InSbSe (space group Pbam) by r2SCANh → computed electronic band gap 1.46 eV
YMg2Rh3 (space group P-3m1) by DFT-r2SCAN → computed electronic band gap 0.00 eV
(HNO3)(XeF2) (space group Pnma) by DFT-HSE06 → computed electronic band gap 4.72 eV
Ti2GaN (space group P6_3/mmc) by DFT-HSE06 → computed electronic band gap 0.00 eV
Zn2TaN3 (space group Cmc21), no spin by DFT-HSE06 → computed electronic band gap 3.40 eV; vs observed: Zn2TaN3 (alloy, P63mc): band gap = 2.4 eV (film, UV-Vis absorption)
NaAg2SbS4 (space group P3_221) by DD-RSH-CAM with spin-orbit coupling → computed electronic band gap 2.39 eV
Fe7Co4Ga (space group Cmmm) by DFT-r2SCAN → computed electronic band gap 0.00 eV
H5BNCl (space group Cmc2_1) by DD-r2SCANH → computed electronic band gap 9.39 eV
W31Sn (space group Fm-3m) by DFT-r2SCAN → computed electronic band gap 0.00 eV
Sr2SiO4 (space group Pnma) by DFT-HSE06 → computed electronic band gap 5.22 eV
Ba2UO5 (space group C2/c) by DFT-HSE06 → computed electronic band gap 4.09 eV
La2Bi2Ti3O12 (space group I4/mmm) by DFT-HSE06 → computed electronic band gap 3.62 eV
Co2Si-type Sr2Ge by DFT-HSE06 → computed electronic band gap 0.81 eV
Ba2S3 (space group I4_1md) by vdW-DF-cx → computed electronic band gap 1.44 eV
MgP2N4 (space group I-4) by DFT-HSE06 → computed electronic band gap 5.44 eV
VCr2AlB4 (space group Pmmm), NSP calculation by DFT-r2SCAN → computed electronic band gap 0.00 eV
PdTi15S32 (space group R3m) by DFT-HSE06 → computed electronic band gap 0.59 eV
Ba2NdSbO6 (space group R-3) by DFT-HSE06 (remark: 4f levels left out) → computed electronic band gap 5.73 eV
BSe (space group R-3m) by DFT-HSE06 → computed electronic band gap 2.70 eV
CaPb2Br6 (space group R-3m) by G0W0 with spin-orbit coupling → computed electronic band gap 3.87 eV
zinc-blende CdSe (space group F-43m) by DFT-HSE06 → computed electronic band gap 1.47 eV; vs observed: band gap = 1.7 eV (zincblende, 300 K)
Ga2SnTe (space group I-42d) by G0W0 with spin-orbit coupling → computed electronic band gap 0.48 eV
Ba16Hf7RuO32 (space group P4/mmm) by DFT-PBEsol → computed electronic band gap 0.28 eV
CdGe2Te3 (space group Immm) by DFT-HSE06 → computed electronic band gap 0.00 eV
SbN (space group Pnma), NSP calculation by r2SCAN+rVV10 → computed electronic band gap 1.24 eV
TiSnO4 (space group I4_1md) by DD-r2SCANH with spin-orbit coupling → computed electronic band gap 3.93 eV
Ba2Hf3Nb4O18 (space group P2_1/c), start: r²SCAN by GW (G0W0 from r2SCAN) → computed electronic band gap 5.39 eV
Mg2Hg2Te3Se (space group C2) by DFT-HSE06 → computed electronic band gap 1.54 eV
Li2SiS3 (space group Cmc2_1) by DFT-HSE06 → computed electronic band gap 4.13 eV
Tl7AlSb8 (space group F-43m) by DFT-HSE06 → computed electronic band gap 0.00 eV
P4S5 (space group P2_1) by DFT-r2SCAN → computed electronic band gap 2.65 eV
KCu3Te2 (space group C2/m) by r2SCANh → computed electronic band gap 1.43 eV